Calculated properties

| Formula | Space group | System | Method | Remark | Result | experiment |
|---|---|---|---|---|---|---|
| LaBiO2I2 | - | As substituting for Bi in a sheet, 1 in 4 | TPSS | doubtful | ionization potential 6.5 eV | - |
| CdZnSSe | P3m1 | neutral Se_S center, 36-atom supercell | PBE0 | - | theoretical widest gap near the Fermi level 2.441 eV; theoretical gap between filled and empty levels 2.441 eV | Cd0.5Zn0.5S0.5Se0.5 (wurtzite, P63mc): band gap = 2.43 eV (film, 300 K, optical transmission) |
| LiSrN | P4_2/mmc | neutral Sr_i center, 24 atoms per supercell, pure elements as reference | PET-OMat-S (machine-learned potential) | - | defect formation energy 2.9 eV | - |
| SnGeO4 | Cmmm | (010) surface, 9.8 Å film | RPBE | doubtful: it includes the strain energy of another functional's geometry | surface energy 0.8 J/m² | - |